DFT results

Pd₂Ta in No. 71
functional: r²SCAN
volume per atom: 15.5 Å^3/atom
lab value: volume 15.36 Å³/atom (diffraction)